Computed values

At the DFT-r2SCAN level, B2 YMg (Pm-3m) shows a ΔHf of -0.12 eV atom⁻¹. In the lab, YMg (Pm-3m) shows a formation enthalpy of -25.3 kJ/mol (by calorimetry). At the DFT-r2SCAN level, Hf4CoGa (P4/mcc) shows a ΔHf of -0.32 eV atom⁻¹.